Simulation summary

Q: What does r²SCAN give for Al6N5As (space group Cm)?
A: The atomic volume is 11.9 A^3/atom.

Q: What does GLLB-SC give for SnPtS₄ (space group P2/m, No. 10) ((001) plane strained biaxially by +2%)?
A: The electron effective mass is 0.56 m₀.

Q: What does PBEsol give for PtNi₃GeSi₃ (space group Pm, No. 6) (4 GPa)?
A: The distance from Ni to its farthest first-shell neighbor is 2.789 Å and the relative volume change is -2.120 %.

Task: estimate the PBEsol result for ferroelectric LiTaO3 (space group R3c) (+1.5% uniaxial strain along [11-20]).
Answer: lowest ω_opt(Γ) (< 0 if imaginary) 137.9 cm⁻¹

Task: estimate the PBEsol result for CsRbOs₄O₁₂ (space group I-4m2, No. 119) ((001) plane strained biaxially by -2%).
Answer: atomic volume 14.0 A^3/atom

Task: estimate the r²SCAN result for Ag₄Bi (space group Ccce, No. 68) (1 GPa).
Answer: atomic volume 21.2 A^3/atom

Task: estimate the PBE+D3(BJ) result for Hf3Te4 (space group R-3m) (-0.75% biaxial strain in the (0001) plane).
Answer: unit cell dimension a 3.714 Å, unit-cell parameter c 46.64 Å, density 9.350 g/cc, average nearest-neighbor distance 2.837 Å, shortest Hf–neighbor distance in the first coordination shell 2.831 Å and distance from Hf to its farthest first-shell neighbor 3.175 Å

Task: estimate the rev-vdW-DF2 result for WZrSe₃Te (space group P3m1, No. 156).
Answer: atomic volume 23.9 A^3/atom

Q: What does PBEsol give for LuIn₃ (space group Pm-3m, No. 221) (-3.6% (001) biaxial strain, out-of-plane dimension fixed)?
A: The average nearest-neighbor distance is 3.075 Å, the shortest Lu–neighbor distance in the first coordination shell is 3.075 Å and the distance from Lu to its farthest first-shell neighbor is 3.132 Å.

Q: What does PBE give for MgCdSiGeO₆ (space group R3, No. 146) (remark: doubtful: it includes the strain energy of another functional's geometry)?
A: The ΔEf is -1.89 eV per atom.

Task: estimate the PET-MAD-S 1.6 (machine-learned potential) result for Ta4Nb3C7 (space group R-3m).
Answer: polycrystalline shear modulus in the Voigt-Reuss-Hill approximation 131.7 GPa, Young's modulus (Voigt–Reuss–Hill average) 332.6 GPa, elastic stiffness coefficient c11 402.5 GPa, elastic stiffness coefficient c12 121.0 GPa, elastic stiffness coefficient c13 177.7 GPa and elastic stiffness coefficient c33 343.8 GPa

Task: estimate the PET-OMat-S (machine-learned potential) result for LuCuNCl (space group P3m1).
Answer: atomic volume 17.6 A^3/atom

Q: What does HSE06 give for Ga7As3Sb4 (space group Cm)?
A: The calculated direct band gap is 0.656 eV.

Q: What does PBE+D3(BJ) give for ZrTiN2Cl2 (space group Pmm2)?
A: The density is 3.651 g/cc, the average nearest-neighbor distance is 2.208 Å, the unit cell dimension a is 3.394 Å, the b lattice parameter is 4.026 Å and the unit-cell parameter c is 7.922 Å.

Q: What does r²SCAN+rVV10 give for lead titanate (PbTiO₃) (space group Amm2, No. 38)?
A: The calculated direct band gap is 2.963 eV.

Task: estimate the PBE result for Ba₂SnTiO₆ (space group Fm-3m, No. 225).
Answer: calculated direct band gap 2.758 eV

Task: estimate the PBE result for YSeH (space group P-6m2) (+0.5% biaxial strain in the (0001) plane).
Answer: atomic volume 16.8 A^3/atom

Q: What does GW (G₀W₀@PBE) give for aluminum nitride (AlN) (space group F-43m, No. 216) (+1.5% [111] uniaxial strain)?
A: The calculated direct band gap is 5.419 eV.
In experiments on AlN (F-43m), the smallest direct gap is 5.93 eV (film, spectroscopic ellipsometry).

Task: estimate the CHGNet 0.3.0 (machine-learned potential) result for 4H-germanium.
Answer: polycrystalline shear modulus in the Voigt-Reuss-Hill approximation 3.53 GPa, Young's modulus (Voigt–Reuss–Hill average) 10.36 GPa, elastic stiffness coefficient c11 57.56 GPa, elastic stiffness coefficient c12 52.18 GPa, elastic stiffness coefficient c13 50.61 GPa and elastic stiffness coefficient c33 58.95 GPa
Measurements on Ge (Fd-3m) find a shear modulus of 54.8 GPa and a Young's modulus of 131.6 GPa (isotropic aggregate from single-crystal elastic data).

Task: estimate the PBEsol result for Mg4TiN4 (space group P-43m).
Answer: atomic volume 12.3 A^3/atom

Task: estimate the r²SCAN result for copper(I) selenide (Cu₂Se) (space group Pn-3m, No. 224).
Answer: elastic stiffness coefficient c11 55.60 GPa, elastic stiffness coefficient c12 58.34 GPa and elastic stiffness coefficient c44 0.55 GPa

Q: What does HSE06 give for indium nitride (InN)?
A: The calculated bandgap is 0.59 eV.
When it is measured, the band gap is 0.7 eV (300 K, direct).

Q: What does LDA give for FeNi (space group R-3m)?
A: The net magnetic moment μ is 1.41 μB/atom.
Experiment gives Fe0.5Ni0.5 (alloy, Fm-3m) a saturation moment per atom of 1.69 μB (experimental value quoted from Swartzendruber et al.).

Q: What does rev-vdW-DF2 give for copper gallium oxide (CuGaO₂) (space group P4mm, No. 99)?
A: The atomic volume is 12.5 A^3/atom.
When CuGaO2 (R-3m) is measured, the volume is 11.32 Å³/atom (diffraction).

Task: estimate the PBE result for an isolated sheet of In₂Ga₂SSe₃ (-1.5% equibiaxial in-plane strain) (remark: doubtful).
Answer: ionization energy 5.94 eV

Task: estimate the MACE-MPA-0+D3(BJ) (machine-learned potential) result for MgAl₂S₂Se₂ (space group R-3m, No. 166).
Answer: atomic volume 22.2 A^3/atom

Q: What does r²SCAN give for a sheet of ZrSnS2Se2 (+1% biaxial strain in its plane)?
A: The calculated direct band gap is 1.125 eV.

Task: estimate the PBEsol result for CsAu₃Se₂ (space group P-3m1, No. 164) ((10-10) plane strained biaxially by -1.5%).
Answer: unit-cell parameter c 5.336 Å, density 8.353 g/cc, average nearest-neighbor distance 2.650 Å, shortest Au–neighbor distance in the first coordination shell 2.444 Å, distance from Au to its farthest first-shell neighbor 2.447 Å and lattice strain Δd/d0 of the (10-10) planes 1.714 %
In experiments on unstrained CsAu3Se2 (P-3m1), c = 5.205 Å (single crystal, single-crystal diffraction).

Q: What does PBEsol give for PbCd₅S₂Se₄ (space group Cm, No. 8) (remark: doubtful)?
A: The hole effective mass (harmonic mean over directions) is 0.899 m₀.

Task: estimate the PBEsol result for SrYGaO₄ (space group I4mm, No. 107).
Answer: atomic volume 12.4 A^3/atom

Q: What does MACE-MPA-0 (machine-learned potential) give for CaLaRu2O6 (space group Fm-3m)?
A: The ΔEf is -1.96 eV per atom.

Q: What does PBE give for Pb₂ZrNbO₆ (space group P4/mmm, No. 123) (-2.4% [100] uniaxial strain)?
A: The electronic density of states near the Fermi level (within about 0.2 eV) is 0.377 states/eV per atom.